Computed values

formula  space group  system  functional  remark  result  measured
galena (PbS)  Fm-3m  neutral S-on-Pb antisite, 32-atom cell  BLYP  doubtful  net spin magnetic moment per cell 2 μ_B  -
Ge$_2$PbC$_3$  P3m1, no. 156  neutral missing germanium atom (VGe) (site 1 of 2), 24 atoms per supercell  PBEsol  -  DOS near E$_F$ (about ±0.4 eV) 0.156 states/eV per atom  -
behierite (BTaO$_4$)  -  -  PBE  -  V/N 9 Å³/atom  volume = 8.82 Å³/atom (diffraction)
ThPdSn  F-43m  (110) surface, 11.9 Å film  HSE06  -  work function Φ 3.6 eV  -
Ca6Ag6SbAsP4  P-6  -  LDA  -  calculated electronic band gap 0.0 eV  -
Ta$_6$AuSb  Pm$\bar{3}$, no. 200  -  SevenNet-0 (machine-learned potential)  -  highest Γ-point phonon frequency of the simulation cell 171.1 1/cm  -
ZnCdIn$_4$O$_8$  F$\bar{4}$3m, no. 216  neutral zinc self-interstitial (Zn$_\text{i}$), 28-site supercell, all Δμ = 0 relative to the elemental phases  LDA  doubtful: it includes the strain energy of another functional's geometry  ΔE$_f$ 2.0 eV  -
FeCo2  P-6m2  (11-20) surface, 4.9 Å film  SevenNet-0 (machine-learned potential)  -  surface energy σ 2.2 J m⁻²  -